Calculated properties

Ag3Te2 (P-3m1) by HISS => volume 24.9 Å³ per atom
Mg2AuIn (P4/mmm) by PBEsol => volume 19.4 Å³ per atom
ordered Si0.5Ge2.5N4 (Cc) by HSE12 => volume 11.9 Å³ per atom
RhIn (R-3m) by optB88-vdW => volume 17.3 Å³ per atom; vs experimental value: RhIn (Pm-3m): volume 16.32 Å³/atom (diffraction)
CuAu-ordered GaAlAs2 (P-4m2), at 2 GPa by GFN1-xTB (tight binding) => volume 22.1 Å³ per atom
MgZrN2 (R-3m), at a pressure of 15 GPa by vdW-DF-C09 => volume 10.7 Å³ per atom
NbPtCu4 (F-43m) by MACE-MPA-0 (machine-learned potential) => volume 13.0 Å³ per atom
Sc2S (I4/mmm) by optB86b-vdW => volume 17.3 Å³ per atom
CaCd2ZnO4 (Imma) by MACE-MPA-0 (machine-learned potential) => volume 12.9 Å³ per atom
HfZrCuIn (I4/mmm), at a pressure of 15 GPa by PBEsol => volume 16.9 Å³ per atom
Cu2HgSiSeS2Te (Cm), under uniaxial strain of -1.5% in the [100] direction by SevenNet-l3i5 (machine-learned potential) => volume 22.7 Å³ per atom
BaAs2P (C2/m) by HISS => volume 26.8 Å³ per atom